compound, symmetry, system, functional, remark, result, experiment
Pd₃In, #221, -1.5% biaxial strain in the (111) plane, r²SCAN, -, lattice parameter a 3.977 Å; mass per unit volume 11.46 g/cc; mean NN distance 2.785 Å; shortest In nearest-neighbour distance 2.785 Å; longest In bond length in the first coordination shell 2.839 Å; lattice strain Δd/d0 of the (111) planes 1.364 %, -
Ca₂La₄Sn₂CN, #139, -, LDA, -, DOS within ~0.4 eV of EF 0.351 states/eV per atom, -
V₃MoO₆, #146, -, PET-OMat-S (machine-learned potential), -, lowest zone-centre optic mode frequency (negative when imaginary) 196.9 cm-1, -
B₂NP, #160, -, GGA-PBEsol, doubtful: the gap is so narrow that the bands may be crossed or inverted, theoretical VBM–CBM gap 0.06 eV, -
KAuS₃, #15, -, rSCAN, doubtful: it includes the strain energy of another functional's geometry, enthalpy of formation -0.52 eV atom⁻¹, -
Cd₂HgSe₃, #9, -0.75% biaxial strain in the (001) plane, Stillinger-Weber (force field), -, lowest zone-centre optic mode frequency (negative when imaginary) 60.41 cm-1, -
sodium nickel oxide (NaNiO₂), #14, +1.5% shear strain between [100] and [010], vdW-DF-C09, -, DOS within ~0.2 eV of EF 0.221 states/eV per atom; spin polarization ratio near the Fermi energy 92.41 %; maximum local spin moment 0.711 μ_B, "unstrained NaNiO2 (monoclinic Jahn-Teller distorted layered structure, C2/m): ordered moment = 1 μB (powder, for Ni, neutron diffraction)"
TiNiSi4, C2/m, -, LDA, -, cell volume per atom 14.2 Å³ per atom, -
Cs₂SnCl₄IBr, #107, -, GGA-PBEsol, -, average ε∞ 3.386; directionally averaged long-wavelength refractive index 1.840, -
GeSiN2O, Cc, -, GGA-PBEsol, -, modulus of rigidity (Hill average) 75.12 GPa; Young's modulus E in the Hill approximation 178.6 GPa; Voigt-Reuss-Hill Poisson ratio ν_VRH 0.189; isotropic aggregate VP 7.245 km/s; transverse elastic wave velocity in the polycrystal 4.487 km/s, -
La₂InS₄Cl, #12, -, GGA-PBEsol, -, hole effective mass mh* harmonically averaged over directions 0.480 m0; modulus of rigidity (Hill average) 33.13 GPa; Young's modulus E in the Hill approximation 85.85 GPa; frequency of the highest optical mode at Γ in the computed cell 283.4 cm-1; Voigt-Reuss-Hill Poisson ratio ν_VRH 0.296; isotropic aggregate VP 4.739 km/s, -
NiAlSb, #216, -, optPBE-vdW, -, cell volume per atom 18.1 Å³ per atom, -